Calculations on Pt3AgNi4 (space group P2/m) with r²SCAN yield a magnetization M of 0.48 μB/atom.
Calculations on the Pu-Rh-In compound Pu$_{2}$Rh$_{2}$In (space group P4/mbm) (+2.4% uniaxial strain along [100], other dimensions held) with PBEsol yield a magnetization M of 1.97 μB/atom.
With PBEsol, we obtain for Fe3AlN4 (space group R3m) (+2.4% biaxial strain in the (0001) plane, other dimensions held) (remark: doubtful) a magnetization M of 0.04 μB/atom.
Calculations on the Cr-Ru-Fe compound CrRuFe$_{2}$ (space group P4/mmm) (+2.4% uniaxial strain along [110], other dimensions held) with PBEsol (remark: doubtful) yield a magnetization M of 0.42 μB/atom.
With HSE06, we obtain for KNi$_{2}$IO$_{6}$ (space group R3) (remark: not the ground state) a magnetization M of 0.40 μB/atom.
Calculations on MnO (manganese oxide) (space group P6$_{3}$mc) (on the lattice of CdO) with LDA yield a magnetization M of 2.50 μB/atom.
Calculations on Ru2Co2GeSi (space group P4mm) with TM yield a magnetization M of 0.52 μB/atom.
Calculations on the Cr-Mn-Pt compound CrMn$_{2}$Pt (space group Fm$\bar{3}$m) with LDA (remark: doubtful) yield a magnetization M of 1.22 μB/atom.
With r²SCAN, we obtain for ZrNbMn2 (space group P4/mmm) a magnetization M of 0.79 μB/atom.
Calculations on the Fe-Pt-Ni compound Fe$_{4}$Pt$_{3}$Ni$_{2}$ (space group C2/m) (on the lattice of Fe4Pt3Pd2) with BEEF-vdW yield a magnetization M of 1.56 μB/atom.
Calculations on LaIrSbO$_{6}$ (space group P312) with vdW-DF2 yield a magnetization M of 0.11 μB/atom.
With PBEsol, we obtain for the Mn-Cu-In compound Mn$_{2}$CuIn (space group F$\bar{4}$3m) a magnetization M of 0.07 μB/atom.
Calculations on TaFeB (tantalum iron boride) (space group Cmcm) (at 8 GPa) with HSE12s yield a magnetization M of 0.82 μB/atom.
Calculations on PbMn$_{2}$F$_{6}$ (lead manganese fluoride) (space group P$\bar{3}$1m) (on the lattice of PbCo2F6) with MS-PBEl yield a magnetization M of 1.11 μB/atom.
Calculations on UPdSb$_{2}$ (uranium palladium antimonide) (space group P4/nmm) (+3% biaxial strain in the (001) plane) with MS-PBEl yield a magnetization M of 0.00 μB/atom.
Calculations on the Mn-Zn compound MnZn$_{12}$ (space group Im$\bar{3}$) with OFR2 yield a magnetization M of 0.23 μB/atom.
With BEEF-vdW, we obtain for Sr3Ni2O5 (space group Cmmm) a magnetization M of 0.04 μB/atom.
Calculations on the Ag-Co-Ni compound AgCo$_{4}$Ni$_{3}$ (space group P3m1) (-0.75% biaxial strain in the (0001) plane) with r²SCAN yield a magnetization M of 1.14 μB/atom.
Calculations on ZrVS$_{3}$Se (space group Pm) (+0.75% uniaxial strain along [010]) with r²SCAN+rVV10 yield a magnetization M of 0.17 μB/atom.
Calculations on Cd2V3O8 (space group C2/m) with HSE06 yield a magnetization M of 0.23 μB/atom.
With TM, we obtain for Cr3FeS4 (space group I-42m) a magnetization M of 1.39 μB/atom.
With LDA, we obtain for PbCrS$_{2}$ (lead chromium sulfide) (space group P4/nmm) a magnetization M of 0.80 μB/atom.
With r²SCAN, we obtain for FeB (iron boride) (space group Pnma) (spins alternating (010) planes) a magnetization M of 0.00 μB/atom. In the lab, FeB (Pnma) shows a saturation moment per atom of 0.549 μB (powder, magnetometry).
Calculations on the Nb-Pt-Co compound NbPtCo$_{2}$ (space group Amm2) with LDA yield a magnetization M of 0.19 μB/atom.